orthorhombic Rb2ZnTe4 (space group Cmcm, #63) was studied in r²SCAN+rVV10, where its calculated least direct gap equals 1.12 eV.
Within r²SCAN+rVV10, rhombohedral RbScSe2 (space group R-3m, #166) is found to have a calculated least direct gap of 2.37 eV.
rhombohedral TlBiTe2 (thallium bismuth telluride) (space group R-3m, #166) was studied in DFT-HSE06, where its calculated least direct gap equals 0.67 eV.
Within DFT-HSE06, hexagonal ordered Rb0.5K0.5Te (space group P-62m, #189) is found to have a calculated least direct gap of 1.69 eV.
Within DFT-r2SCAN, trigonal GaSiP (space group P3m1, #156) is found to have a calculated least direct gap of 1.70 eV.
orthorhombic SiTe (silicon monotelluride) (space group Cmc21, #36) was studied in DFT-HSE06, where its calculated least direct gap equals 1.08 eV.
Within DFT-HSE06, monoclinic Ag2InRhF8 (space group P2, #3) is found to have a calculated least direct gap of 3.44 eV.
Within DFT-HSE06, tetragonal CaBe2N2 (space group I4/mcm, #140) is found to have a calculated least direct gap of 3.79 eV.
Within HSE06+D3, trigonal Lu2SiBr2 (space group P-3m1, #164) is found to have a calculated least direct gap of 0.83 eV, a density of 6.79 g/cm³ and an energy above competing phases of 21 meV/atom.
Within DFT-r2SCAN, cubic Mg6SbPN2 (space group Fm-3m, #225) is found to have a calculated least direct gap of 1.78 eV.
LiMnSb (space group P4/nmm) was studied in DFT-r2SCAN, where its calculated least direct gap equals 1.12 eV.
In experiments on UO3 (Pm-3m), the band gap is 2.17 eV (experimental value quoted from Idriss). In experiments on UO3 (P21), the band gap is 2.17 eV (experimental value quoted from Idriss). ReO3-type uranium(VI) oxide was studied in DFT-HSE06, where its calculated least direct gap equals 3.63 eV and its calculated band gap with spin-orbit coupling equals 2.39 eV.
orthorhombic TaNbNF7 (space group Ima2, #46) was studied in r²SCAN+D4, where its calculated least direct gap equals 2.57 eV.
Within DFT-HSE06, monoclinic NaAgAs2S4 (space group C2, #5) is found to have a calculated least direct gap of 1.78 eV.
LaSBr (space group Pnma) was studied in DFT-HSE06, where its calculated least direct gap equals 3.66 eV.
In the lab, KNbO3 (distorted perovskite, Amm2) shows a density of 4.62 g/cm³. rhombohedral KNbO3 (potassium niobate) (space group R-3, #148) was studied in DFT-HSE06, where its calculated least direct gap equals 5.43 eV and its density equals 3.31 g/cm³.
orthorhombic Li2TeCl6 (space group Pnnm, #58) was studied in DFT-HSE06, where its calculated least direct gap equals 3.36 eV.
In the lab, SrO (NaCl structure, Fm-3m) shows a smallest direct gap of 5.79 eV (2 K, at X). hexagonal SrO (strontium oxide) (space group P63/mmc, #194) was studied in DFT-HSE06, where its calculated least direct gap equals 4.84 eV.
As measured, KCuZrSe3 (Cmcm) has a band gap of 0.9 eV (powder, diffuse reflectance). Within DFT-HSE06, orthorhombic KCuZrSe3 (space group Cmmm, #65) is found to have a calculated least direct gap of 0.93 eV, a density of 4.77 g/cm³ and an energy above competing phases of 9 meV/atom.
Within DFT-HSE06, rhombohedral KZn4P3 (space group R-3m, #166) is found to have a calculated least direct gap of 1.42 eV.
Within DFT-HSE06, half-Heusler ZrRuTe is found to have a calculated least direct gap of 1.75 eV.
Within DFT-HSE06, orthorhombic ordered In0.5Ga0.5Br (space group Pmma, #51) is found to have a calculated least direct gap of 1.59 eV.
tetragonal Y2Ge2O7 (yttrium pyrogermanate) (space group P41212, #92) was studied in DFT-HSE06, where its calculated least direct gap equals 5.86 eV and its density equals 5.02 g/cm³.
tetragonal SrSnN2 (space group I-42d, #122) was studied in DFT-HSE06, where its calculated least direct gap equals 2.18 eV.